We ran MACE-MPA-0 (machine-learned potential) on Co2Zn2CdSn (Amm2) and found that its E_f is 0.00 eV/atom. We ran OFR2 on BiTe (No. 194) (remark: doubtful) and found that its DOS within ~0.2 eV of EF is 0.825 states/eV per atom and its energy relative to the rock-salt phase is 205.3 meV atom⁻¹. When β-Mg2V2O7 (ε_[010] = +0.5%, uniaxial) is calculated with HSE, the cell volume per atom is 12.2 Å^3/atom. As measured, unstrained Mg2V2O7 (P-1) has a volume of 12.13 Å³/atom (diffraction). When LuCoGaO4 (No. 8) is calculated with r²SCAN, the net magnetic moment μ is 0.00 μB/atom. When Nb3Mo3GaGe (R3) is calculated with HISS, the cell volume per atom is 15.7 Å^3/atom. We ran MS-PBEl on SrCa4MgSe6 (No. 12) and found that its E_onset (α = 10 μm⁻¹) is 3.644 eV, its reflectivity at 589 nm is 17.64 %, its real refractive index (589 nm) is 2.448, its 589 nm extinction coefficient is 0.000, its real refractive index (193 nm) is 2.254 and its 193 nm extinction coefficient is 1.780. When WPt4Ni3 (I4/mmm) is calculated with PET-OMat-S (machine-learned potential), the cell volume per atom is 13.9 Å^3/atom. When Rh4CoPtAl6 (No. 123) is calculated with GGA-PBEsol, the DOS within ~0.4 eV of EF is 0.335 states/eV per atom, the spin polarisation near the Fermi level is 2.64 % and the largest local magnetic moment (spin contribution) is 0.218 μ_B. When BePb3S4 (No. 121) is calculated with AM05, the cell volume per atom is 28.4 Å^3/atom. When TiNbAlC (No. 164) is calculated with r²SCAN, the DOS within ~0.2 eV of EF is 0.288 states/eV per atom. When In5AlP4Sb2 (No. 8) (ε_[010] = +1%, uniaxial) is calculated with vdW-DF-C09, the calculated bandgap is 0.00 eV. When Y3CuSe6 (No. 2) is calculated with LDA, the DOS within ~0.2 eV of EF is 0.234 states/eV per atom.